Calculated properties

compound; symmetry; case; measured; theory; remark; result
Cd4MnS5; No. 160; (0001) plane strained biaxially by -3%, remaining dimensions unchanged; -; WC; -; "largest single-site spin moment (m_max) 4.541 μ_B; energy relative to the unstrained structure 20.17 meV/atom; average of the two in-plane principal stresses (tension taken as positive) -4.693 GPa"
monoclinic InSe; -; (010) plane strained biaxially by +2.25%; unstrained InSe (phase not stated): density 5.55 g/cm³; PBE+D3(BJ); -; "lattice parameter along the a axis 12.16 angstrom; lattice parameter b 4.083 angstrom; c lattice constant 4.604 angstrom; density ρ 6.023 g cm⁻³; mean distance to the closest neighbouring atom 2.722 angstrom; shortest In–X distance (X in the first shell) 2.722 angstrom"
Ga3Al3As5Sb; No. 156; (10-10) plane strained biaxially by +3%, remaining dimensions unchanged; -; SevenNet-l3i5 (machine-learned potential); -; "energy relative to the unstrained structure 18.12 meV/atom; average of the two in-plane principal stresses (tension taken as positive) 3.639 GPa"
ZrTi2VSi4; No. 25; external pressure of 8 GPa; -; PBEsol; -; "lattice parameter along the a axis 3.546 angstrom; lattice parameter b 7.249 angstrom; c lattice constant 4.413 angstrom; density ρ 5.127 g cm⁻³; mean distance to the closest neighbouring atom 2.527 angstrom; shortest Zr–X distance (X in the first shell) 2.659 angstrom"
zinc blende SnGe; -; -; -; LDA; -; "electronic density of states near the Fermi level (within about 0.2 eV) 0.042 states/eV per atom; energy relative to the P3m1 phase -50.18 meV/atom"
Na5InSe2S2; P21; -0.5% uniaxial strain along [001]; -; PET-MAD-S 1.6 (machine-learned potential); -; average volume per atom 24.7 Å³/atom
ZrSnHf2Si2O12; No. 5; -3% uniaxial deformation along [010], cell otherwise fixed; -; PBE; -; effective mass of electrons 0.86 m_0
AgInSe2; No. 129; (001) plane strained biaxially by +1.5%; -; RPBE; -; electronic density of states near the Fermi level (within about 0.2 eV) 0.300 states/eV per atom
Ga2AlN3; No. 8; (100) plane strained biaxially by -4.5%; -; PBE; -; "lattice parameter along the a axis 12.06 angstrom; lattice parameter b 3.044 angstrom; c lattice constant 7.228 angstrom; density ρ 5.372 g cm⁻³; mean distance to the closest neighbouring atom 1.892 angstrom; shortest N–X distance (X in the first shell) 1.868 angstrom"
Al2PBi; No. 160; -; -; PBE; -; average volume per atom 26.4 Å³/atom
hexagonal Ag2O; No. 164; uniaxial strain ∥ [11-20]: -1%; unstrained Ag2O (Pn-3m): volume 17.50 Å³/atom (diffraction); r²SCAN; -; average volume per atom 14.2 Å³/atom
HfTiN2; No. 123; -; -; vdW-DF-cx; -; average volume per atom 10.6 Å³/atom
MnHg2F6; No. 136; -; -; PBE+U; -; ΔHf -2.12 eV atom⁻¹
TiO2; No. 225; using the HfO2 cell parameters; unstrained TiO2 (anatase, I41/amd): smallest direct gap 3.98 eV (experiment quoted from earlier work); GW (G₀W₀@PBE); -; theoretical minimum direct band gap 2.343 eV
MoN; No. 194; uniaxial strain ∥ [0001]: +0.8%; unstrained MoN (hexagonal): density 9.2 g/cm³ (298 K); r²SCAN; -; "lattice parameter along the a axis 2.845 angstrom; c lattice constant 11.49 angstrom; density ρ 9.068 g cm⁻³; mean distance to the closest neighbouring atom 2.163 angstrom; shortest N–X distance (X in the first shell) 2.143 angstrom; maximum first-shell N–neighbour separation r_max 2.222 angstrom"
ZnSnO3; Pnma; -; -; PBE+D3; doubtful: it includes the strain energy of another functional's geometry; ΔHf -1.59 eV atom⁻¹